Simulation summary

1. hexagonal AlMo in No. 194: MS-B86bl mean atomic volume 15.5 A^3/atom
2. monoclinic Au$_{2}$Sr$_{3}$BaO$_{4}$I$_{2}$ in No. 8: DFT-PBEsol bulk modulus 47 GPa
3. monoclinic ordered Si$_{0.5}$Ge$_{0.375}$Sn$_{0.125}$ in No. 6: HSEsol+SOC mean atomic volume 22.3 A^3/atom
4. monoclinic P$_{2}$Se in No. 11: r2SCAN+D3(BJ) shortest bond length from Se to its first coordination sphere 2.314 Å, longest Se–X distance (X = first-shell neighbor) 2.314 Å
5. trigonal V$_{5}$HfC$_{3}$N$_{3}$ in No. 156: DFT-r2SCAN mean atomic volume 9.3 A^3/atom
6. cubic GaRb$_{3}$H$_{6}$ in No. 225: DFT-r2SCAN ρ$_{calc}$ 3.209 g/cm3, mean nearest-neighbor separation 2.136 Å, lattice parameter along the a axis 8.826 Å, ⟨d$_{NN}$⟩ (Ga site, 6-fold coordination) 1.775 Å
7. orthorhombic AlAgSc$_{2}$ in No. 63: DFT-r2SCAN mean atomic volume 19.8 A^3/atom
8. trigonal SnAg$_{2}$F$_{6}$ in No. 162: DFT-PBEsol formation enthalpy -1.79 eV per atom
9. tetragonal Cu$_{3}$Al in No. 123: rSCAN mean atomic volume 12.1 A^3/atom
10. tetragonal AlZnPdRh in No. 99, 3 GPa: DFT-HSE06 calculated band gap 0.00 eV
11. triclinic Sn$_{2}$HgMgAs$_{3}$P in No. 1: vdW-DF2 mean atomic volume 30.7 A^3/atom
12. orthorhombic Al$_{5}$N$_{2}$P$_{3}$ in No. 44: evGW0@r2SCAN calculated lowest direct bandgap 1.213 eV
13. tetragonal RbCsGeBr$_{4}$ in No. 107, -2% (110) biaxial strain: DFT-PBEsol min. optical phonon freq. at Γ (imag. as negative) 22.78 1/cm
14. SnZn3SSe3 in P3m1: DFT-r2SCAN (remark: without LO-TO splitting) maximum zone-center phonon frequency (no LO-TO splitting) 272 1/cm
15. orthorhombic B$_{2}$NP in No. 26, -1.2% (100) biaxial strain: DFT-HSE06 calculated band gap 1.83 eV
16. tetragonal Ga$_{3}$In$_{2}$As$_{4}$Sb in No. 119: DFT-r2SCAN mean atomic volume 26.2 A^3/atom
17. tetragonal NbSrNO$_{2}$ in No. 108, uniaxially strained by +1% along [110]: DFT-PBEsol (remark: without LO-TO splitting) maximum zone-center phonon frequency (no LO-TO splitting) 904 1/cm
18. PbB2GeO6 in R-3: DFT-HSE06 calculated band gap 5.51 eV
19. cubic SnK$_{2}$H$_{6}$ in No. 225: DFT-PBEsol calculated band gap 0.95 eV
20. orthorhombic Ni$_{2}$Nb in No. 63: DFT-PBEsol mean atomic volume 12.8 A^3/atom
21. monoclinic VW$_{2}$S$_{3}$Se$_{3}$ in No. 8: r2SCAN+D3(BJ) ρ$_{calc}$ 7.355 g/cm3, mean nearest-neighbor separation 2.414 Å, lattice parameter along the a axis 16.83 Å, length of lattice vector b 3.242 Å, lattice constant c 6.540 Å, β (conventional cell) 107.9 °
22. cubic AlZnIrTi in No. 216, uniaxially strained by -3% along [111]: DFT-PBEsol E$_{strained}$ − E$_{unstrained}$ 13.42 meV/atom, uniaxial stress (tension positive) -10.25 GPa
23. Ti2Se in P63/mmc: DFT-PBEsol mean atomic volume 16.9 A^3/atom [experimental value: Ti2Se (Pnnm): volume 16.46 Å³/atom (diffraction)]
24. tetragonal Ga$_{2}$Cu$_{5}$Au in No. 139: r2SCAN+SOC formation enthalpy -0.08 eV per atom